First-principles data

Within PET-MAD-S 1.6 (machine-learned potential), titanium nitride is found to have a volume per atom of 9.5 A^3/atom. Experiment gives it a volume of 9.51 Å³/atom (diffraction).
Within rigid-ion Morse (force field), LiNbO3-type zinc metastannate is found to have a volume per atom of 11.0 A^3/atom.
Cd2S3Te2Zn3 (space group R3m) was studied in DFT (PBEsol), where its volume per atom equals 24.8 A^3/atom.
CaZnO2 (space group Cmmm) was studied in DFT (PBEsol), where its volume per atom equals 15.0 A^3/atom.
Within DFT-LDA, Ga2SeTe (space group R3m) is found to have a volume per atom of 26.3 A^3/atom.
Within SevenNet-l3i5 (machine-learned potential), antiperovskite Ca3OPb is found to have a volume per atom of 23.3 A^3/atom. Experimentally, it has a volume of 22.77 Å³/atom (diffraction).
chalcopyrite CuGaTe2 (space group I-42d) was studied in DFT (r2SCAN), where its volume per atom equals 27.3 A^3/atom.
Within SCAN, Ti8C2SeS (space group C222) is found to have a volume per atom of 15.8 A^3/atom.
AsIn3P2 (space group Cmc2_1) was studied in DFT (PBEsol), where its volume per atom equals 26.3 A^3/atom.
HfLi2N2 (space group P-3m1) was studied in PW91, where its volume per atom equals 10.2 A^3/atom.
MnP-type PdGe (space group Pnma) was studied in PET-OMAD-S (machine-learned potential), where its volume per atom equals 15.8 A^3/atom. In the lab, PdGe (Pnma) shows a volume of 15.75 Å³/atom (diffraction).
Within DFT (r2SCAN), Al3As3In3P2Sb (space group P31m) is found to have a volume per atom of 25.6 A^3/atom.
Within DFT (PBEsol), Ag9AuIn2 (space group Cmmm) is found to have a volume per atom of 17.4 A^3/atom.
AuPb4Rh (space group I422) was studied in PET-OMat-S (machine-learned potential), where its volume per atom equals 24.7 A^3/atom.
Within DFT (r2SCAN), Ga4Al4Si3GeO20 (space group P1) is found to have a volume per atom of 11.3 A^3/atom.
MgS5Zn4 (space group Imm2) was studied in PET-OMat-S (machine-learned potential), where its volume per atom equals 20.8 A^3/atom.
CrF6V (space group R-3) was studied in DFT (PBEsol), where its volume per atom equals 11.9 A^3/atom.
Within CHGNet 0.3.0 (machine-learned potential), FeNi (space group Cccm) is found to have a volume per atom of 11.2 A^3/atom. Experiment gives FeNi (P4/mmm) a volume of 11.49 Å³/atom (diffraction).
Within DFT (PBEsol), OSSc2Se (space group P6_3mc) is found to have a volume per atom of 17.4 A^3/atom.
Cr2Si6W (space group C222) was studied in SevenNet-0 (machine-learned potential), where its volume per atom equals 12.6 A^3/atom.
cubic strontium zirconate was studied in rigid-ion Morse (force field), where its volume per atom equals 14.4 A^3/atom. As measured, SrZrO3 (Pnma) has a volume of 13.79 Å³/atom (diffraction).
Within DFT (PBEsol), PbSbAsO6 (space group P312) is found to have a volume per atom of 13.7 A^3/atom.
Within DFT (PBEsol), niobium pentoxide (space group Cmcm) is found to have a volume per atom of 14.0 A^3/atom. In the lab, Nb2O5 (C2/c) shows a volume of 11.91 Å³/atom (diffraction).
CuPdSi4 (space group R-3m) was studied in DFT (PBE), where its volume per atom equals 15.7 A^3/atom.